Q: What does r²SCAN give for a dilute Ca dopant in Ge1 N1 Zr2 (space group P6$_3$/mmc)?
A: The enthalpy of solution of Ca substituting for Zr is -0.70 eV, the ΔH$_{sol}$(Ca on Zr site) at saturation is 0.68 eV and the misfit volume of substitutional calcium on the zirconium sublattice is 4.1 Å3.

Q: What does r2SCAN+rVV10 give for the (100) surface of Al5Sb3Te3 (space group Pmm2)?
A: The surface energy per unit area is 0.63 J m-2.

Q: What does r²SCAN give for Cs2 O4 Te1 (space group Pnma)?
A: The E$_{form}$ is -1.55 eV/atom.

Q: What does r2SCAN+U give for a (331)-oriented double perovskite Ba$_2$NiWO$_6$ surface (remark: may be polar)?
A: The surface energy per unit area is 1.22 J m-2.

Q: What does r²SCAN give for a (113)-oriented Al2 Pd13 surface (space group P$\bar{1}$)?
A: The surface energy per unit area is 1.51 J m-2.

Q: What does r²SCAN give for orthorhombic Bi$_2$SiO$_5$ (space group Cmc2$_1$) (without spin polarization)?
A: The theoretical smallest valence-to-conduction band separation at the same k-point is 3.31 eV.

Q: What does r²SCAN give for La6Ga11TaO28 (space group C2)?
A: The net magnetic moment μ is 0.00 μB per atom.

Q: What does r²SCAN give for B4 Cr2 V1 (space group Immm)?
A: The volume per atom is 8.2 Å3/atom.

Q: What does r²SCAN give for O28 Si8 Y7 Zr1 (space group P1)?
A: The modulus of rigidity (G) is 64 GPa and the Young's modulus (Y) is 169 GPa.

Q: What does r²SCAN give for B2 Mo2 Ta1 (space group Cmmm)?
A: The theoretical density is 11.16 g/cm3, the energy above the convex hull of competing phases is 20 meV per atom, the cohesion energy is 6.89 eV/atom and the Fermi-level density of states is 0.40 per eV per atom.

Task: estimate the r²SCAN result for the (112) surface of ScAl2Si (space group P4/mmm).
Answer: surface energy per unit area 0.97 J m-2

Q: What does PBEsol give for Ca1 Ga2 (space group P6$_3$/mmc)?
A: The volume per atom is 20.4 Å3/atom.

Q: What does r2SCAN, averaged at 300 K, over all directions give for olivine-type Ca$_2$SiS$_4$?
A: The ⟨m$_h$*⟩ is 1.71 m_e.

Q: What does r2SCAN+U give for a neutral O-site vacancy ($\mathrm{V_{O}}$) in Li2 Mn1 O4 Si1 (space group Pmn2$_1$) (oxygen chemical potential at its upper limit)?
A: The formation energy is 6.12 eV.

Q: What does r2SCAN+rVV10 give for Cd1 Cu2 Sm2 (space group P4/mbm)?
A: The elongation of the equilibrium crystal shape is 1, the ECS flatness is 1.06, the percentage of total facet area from the dominant form in the equilibrium morphology is 36 %, the Wulff-averaged surface energy is 1.29 J m-2, the equilibrium crystal shape (ECS) sphericity Ψ is 0.96 and the {001} Wulff area fraction is 4 %.

Task: estimate the r2SCAN+rVV10 result for Ag1 Al1 Se1 Te1 (space group Cc).
Answer: theoretical density 5.22 g/cm3, energy above the convex hull of competing phases 25 meV per atom and cohesion energy 3.57 eV/atom

Task: estimate the HSE06 result for Au3 Ho3 Sb4 (space group I$\bar{4}$3d) (remark: 4f levels left out).
Answer: theoretical bandgap energy 0.96 eV

Task: estimate the r²SCAN result for MoPt2-type VPt$_2$.
Answer: E$_{form}$ -0.61 eV/atom
Experimentally, it has a formation enthalpy of -111.6 kJ/mol (direct synthesis calorimetry at 1473 K).

Task: estimate the r²SCAN result for a (20$\bar{3}$)-oriented Al15 Cu16 In1 S16 Se16 surface (space group C2).
Answer: surface energy per unit area 0.53 J m-2

Q: What does r2SCAN+rVV10 give for K1 Sc1 Te2 (space group R$\bar{3}$m)?
A: The net magnetic moment μ is 0.00 μB per atom.

Task: estimate the r²SCAN result for Pd2 Si3 Y3 (space group Cmcm).
Answer: volume per atom 19.6 Å3/atom

Task: estimate the r²SCAN result for As3 C1 V5 (space group P6$_3$/mcm).
Answer: theoretical density 7.10 g/cm3, energy above the convex hull of competing phases 134 meV per atom, cohesion energy 4.91 eV/atom and Fermi-level density of states 0.59 per eV per atom

Task: estimate the an optimally tuned hybrid (PBE-based, with a spin-orbit correction) result for chalcopyrite BeSnP$_2$.
Answer: theoretical smallest vertical gap minus fundamental gap at the optimally tuned hybrid level 0.13 eV

Q: What does r2SCAN+rVV10, harmonic give for Cu1 K1 Te2 (space group P4/nmm)?
A: The lowest optical phonon frequency ω$_{opt}$(Γ) in r2SCAN (< 0 if imaginary) is 23 cm^-1, the ω$_{max}$(Γ) (r2SCAN, no LO-TO splitting) is 162 cm^-1, the ω$_{min}$ at cell-doubling q-points (r2SCAN, negative if imaginary) is 15 cm^-1, the r²SCAN minimum phonon frequency (negative if imaginary, otherwise set to 0) is 0 cm^-1, the highest frequency in the r²SCAN phonon dispersion is 162 cm^-1 and the average phonon frequency ⟨ω⟩ calculated with r2SCAN is 100 cm^-1.

Q: What does r²SCAN give for Mg2 Zr1 (space group C2/m)?
A: The E$_{form}$ is 0.01 eV/atom.

Task: estimate the r²SCAN result for sylvanite AgAuTe$_4$.
Answer: E$_{form}$ -0.09 eV/atom

Q: What does r2SCAN+rVV10 give for an interstitial Al atom ($\mathrm{Al_{i}}$) in In1 P1?
A: The ΔV on adding one Al atom is 30.8 Å3 and the change in total magnetization of the cell upon insertion of one Al atom is 0.00 Bohr magnetons.

Q: What does r2SCAN+rVV10 give for a (1$\bar{1}$0)-oriented Hg7 In32 Ir1 Se24 surface (space group P1)?
A: The surface energy per unit area is 0.45 J m-2.

Task: estimate the r²SCAN result for Hf3ZrN4 (space group P-6m2).
Answer: E$_{form}$ -1.94 eV/atom

Q: What does r²SCAN give for the (102) surface of Pt5SiSb (space group P4/mmm)?
A: The WF is 4.95 eV.

Task: estimate the the study of adsorption in HSE06 (starting from r2SCAN's structures) result for a (0001)-oriented In1 Na1 Sb1 surface (space group P$\bar{3}$m1) (remark: at this coverage).
Answer: adsorption energy E$_{ads}$ of H at the HSE06 level 0.869 eV and ΔE$_{ads}$(H) − ΔE$_{ads}$(CO) (HSE06) 0.95 eV

Task: estimate the r²SCAN result for NaPt3B (space group P6/mmm).
Answer: volume per atom 14.8 Å3/atom
Measurements on it find a volume of 14.67 Å³/atom (diffraction).